First-principles data

When MgSnS2 in I-42d is calculated with MN15, the theoretical smallest direct gap is 3.069 eV.
When C8H8N18O8 in P-1 is calculated with HSE06+D3, the lattice constant a is 7.619 Å, the lattice constant b is 8.016 Å, the lattice constant c is 7.877 Å, the density is 1.841 g/cm³, the mean distance to the nearest neighbour is 1.191 Å and the shortest distance from O to its first shell of neighbours is 1.217 Å. As measured, it has a = 7.539, b = 7.872, c = 7.974 Å (single crystal, 85 K, single-crystal X-ray diffraction, on the paper's own axes).
When In2SnS in I-42d (+4.5% biaxial strain in the (001) plane) is calculated with r2SCAN meta-GGA, the energy relative to the unstrained cell is 18.48 meV/atom and the mean in-plane stress, positive in tension is 2.045 GPa.
We ran HSE06 hybrid DFT on CoFCl in P21/m (spins up-up-down-down) and found that its largest spin moment on one atom is 2.697 μB and its energy relative to the parallel start is -4.379 meV per Co atom.
When Al4GaN2As3 in I-4m2 (at 3 GPa) is calculated with r2SCAN meta-GGA, the volume is 16.4 Å³/atom.
When Cd3BeMg2Te6 in P3m1 is calculated with HSE06 hybrid DFT, the volume is 32.6 Å³/atom.
When BaMn2Ge2 in I4/mmm (spins alternating (001) planes) is calculated with vdW-DF2, the net magnetic moment is 0.00 μB/atom.
When AlGa6Mg in P4/mmm (at 5 GPa) is calculated with PET-OMat-S (machine-learned potential), the volume is 17.0 Å³/atom.